DFT results

PtZn [C2/m] was studied in PBE, where its atomic volume equals 14.6 Å^3/atom. As measured, PtZn (P4/mmm) has a volume of 14.40 Å³/atom (diffraction).
Within rev-vdW-DF2, PtSSe3Sn [C2/m] is found to have an atomic volume of 22.9 Å^3/atom.
Cr3Si (trichromium silicide) [Pm-3n] was studied in PBE, where its atomic volume equals 11.5 Å^3/atom. As measured, Cr3Si (Pm-3n) has a volume of 11.81 Å³/atom (diffraction).
Ni3Te2 [P21/m] was studied in SevenNet-l3i5 (machine-learned potential), where its atomic volume equals 17.5 Å^3/atom. In experiments on it, the volume is 17.41 Å³/atom (diffraction).
Within LDA+U, Pb2ZrTiO6 [P4mm] is found to have an atomic volume of 13.1 Å^3/atom.
NNb2P3Ta2 [C2] was studied in PBEsol, where its atomic volume equals 14.4 Å^3/atom.
Si5Ge3 [P-43m] was studied in Tersoff (force field), where its atomic volume equals 21.0 Å^3/atom.
SnSiO4 [Cmmm] was studied in vdW-DF, where its atomic volume equals 10.7 Å^3/atom.
Within PET-MAD-S 1.6 (machine-learned potential), OsS2 [Pnnm] is found to have an atomic volume of 15.6 Å^3/atom. In experiments on OsS2 (Pa-3), the volume is 14.79 Å³/atom (diffraction).
SiS2 (silicon disulfide) [P3221] was studied in PBEsol, where its atomic volume equals 21.0 Å^3/atom. In the lab, SiS2 (I-42d) shows a volume of 21.34 Å³/atom (diffraction).
AlN [Fm-3m] was studied in PBE, where its atomic volume equals 8.4 Å^3/atom. Measurements on AlN (P63mc) find a volume of 10.43 Å³/atom (diffraction).
GeO8Si3 [P3] was studied in rigid-ion Morse (force field), where its atomic volume equals 17.6 Å^3/atom.
Within rigid-ion Morse (force field), MnNiO4Ti [Imma] (remark: not the ground state) is found to have an atomic volume of 11.1 Å^3/atom.
TaNbN2 [Pmc21] was studied in PBE, where its atomic volume equals 13.0 Å^3/atom.
Hf3N8Si3 [C2] was studied in PET-MAD-S 1.6 (machine-learned potential), where its atomic volume equals 11.6 Å^3/atom.
LiAlW2O8 [P2] was studied in PET-OMat-S (machine-learned potential), where its atomic volume equals 10.7 Å^3/atom.
Co2MoNbSi2 [Pmn21] was studied in LDA, where its atomic volume equals 12.4 Å^3/atom.
Si3C [P-4m2] was studied in GFN1-xTB (tight binding), where its atomic volume equals 16.0 Å^3/atom.
C2PbSi [R3m] was studied in MACE-MPA-0 (machine-learned potential), where its atomic volume equals 14.5 Å^3/atom.
Within GFN1-xTB (tight binding), Ti8AlVC3N3 [P3m1] is found to have an atomic volume of 10.7 Å^3/atom.
Within PET-OMat-S (machine-learned potential), pyrite-type palladium(II) fluoride is found to have an atomic volume of 13.0 Å^3/atom. Measurements on PdF2 (P42/mnm) find a volume of 13.87 Å³/atom (diffraction).
Co6IrPd3 [Pm] was studied in PBEsol, where its atomic volume equals 12.3 Å^3/atom.
orthorhombic germanium selenide was studied in rev-vdW-DF2, where its atomic volume equals 23.6 Å^3/atom. Experimentally, it has a volume of 22.91 Å³/atom (diffraction).
Al2Ga4N3PSb2 [Pm] was studied in PBEsol, where its atomic volume equals 18.2 Å^3/atom.